Crystal; Space group; System; Functional; Volume [Å³/atom]; expt.
NbTi3O8; C2/m; +2.4% biaxial strain in the (001) plane; PBEsol; 10.9; -
NiCo2Si6; C2/m, no. 12; atomic ordering with C2/m symmetry; GFN1-xTB (tight binding); 14.0; -
CuPt-ordered Ga2SbAs; R3m, no. 160; -; PBE; 26.9; -
quartz (silica); P3_221, no. 154; (0001)-plane biaxial strain: -3%; BKS (force field); 12.1; unstrained SiO2 (P3121): volume = 12.58 Å³/atom (diffraction)